La$_2$PdO$_2$ (I4/mmm) by DFT-r2SCAN (remark: without LO-TO splitting) → highest Γ-point phonon frequency 448 cm-1
NaTl$_3$Cu$_4$Te$_2$O$_{12}$ (C2/m) by DFT-r2SCAN (remark: without LO-TO splitting) → highest Γ-point phonon frequency 696 cm-1
Co$_2$FeAl (P4/mmm) by DFT-r2SCAN (remark: without LO-TO splitting) → highest Γ-point phonon frequency 362 cm-1
PbS (I4/mmm) by r2SCAN+rVV10 (remark: without LO-TO splitting) → highest Γ-point phonon frequency 236 cm-1 [lab value: PbS (Fm-3m): highest zone-centre phonon 65.04 cm⁻¹ (300 K, zone-centre TO phonon)]
pyrite-type ZnS$_2$ by DFT-r2SCAN (remark: without LO-TO splitting) → highest Γ-point phonon frequency 502 cm-1
Y2Cr3O12 (Fddd) by DFT-r2SCAN (remark: without LO-TO splitting) → highest Γ-point phonon frequency 1024 cm-1
SnGe$_2$O$_4$ (P4$_2$/mbc) by DFT-r2SCAN (remark: without LO-TO splitting) → highest Γ-point phonon frequency 657 cm-1
InGa$_7$As$_8$ (F$\bar{4}$3m) by DFT-r2SCAN (remark: without LO-TO splitting) → highest Γ-point phonon frequency 259 cm-1